First-principles data

When chalcopyrite MgSiP2 [I-42d] is calculated with HSE06 hybrid DFT, the volume per atom is 20.7 Å3/atom. Experiment gives it a volume of 20.65 Å³/atom (diffraction).

When HfZr<sub>2</sub>Rh<sub>6</sub>Ga<sub>3</sub> [Immm, no. 71] is calculated with PET-MAD-S 1.6 (machine-learned potential), the volume per atom is 15.6 Å3/atom.

When YTi5Al4 [P4/mmm] is calculated with r2SCAN+D3(BJ)-ATM, the volume per atom is 17.2 Å3/atom.

When In2Al3P5 [I-4m2] (at 1 GPa) is calculated with r2SCAN meta-GGA, the volume per atom is 22.2 Å3/atom.

We ran r2SCAN meta-GGA on BeZn<sub>4</sub>S<sub>5</sub> [I-4m2, no. 119] and found that its volume per atom is 18.5 Å3/atom.

When GeSeSO<sub>8</sub> [Cm, no. 8] is calculated with r2SCAN+D3(BJ), the volume per atom is 13.2 Å3/atom.

When Cu<sub>2</sub>In [C2/c, no. 15] is calculated with CHGNet 0.3.0 (machine-learned potential), the volume per atom is 15.2 Å3/atom.

When FeSi-type RuGe (under uniaxial strain of -2% in the [001] direction) is calculated with DFT (PBEsol), the volume per atom is 14.0 Å3/atom.

We ran r2SCAN+SOC on Pt5Ge [P-1] and found that its volume per atom is 15.3 Å3/atom.

We ran r2SCAN meta-GGA on Zr<sub>2</sub>NbC [P-6m2, no. 187] and found that its volume per atom is 17.5 Å3/atom.

We ran HSE06 hybrid DFT on In<sub>4</sub>Al<sub>2</sub>PSb<sub>5</sub> [P3m1, no. 156] (biaxially strained by -3% in the (0001) plane) and found that its volume per atom is 30.0 Å3/atom.

When Zr5TiO6 [P-6] is calculated with r2SCAN meta-GGA, the volume per atom is 12.4 Å3/atom.

When Mo5Al [P2/m] is calculated with HSEsol+SOC, the volume per atom is 15.0 Å3/atom.

We ran DFT (PBEsol) on Mg<sub>2</sub>NbN<sub>3</sub> [C2/m, no. 12] and found that its volume per atom is 10.3 Å3/atom.

When Ca3W2N6 [I4/mmm] (-1.2% biaxial strain in the (001) plane) is calculated with HSE06 hybrid DFT, the volume per atom is 13.3 Å3/atom.

We ran optB88-vdW on Nb2AuC [R-3m] and found that its volume per atom is 15.2 Å3/atom.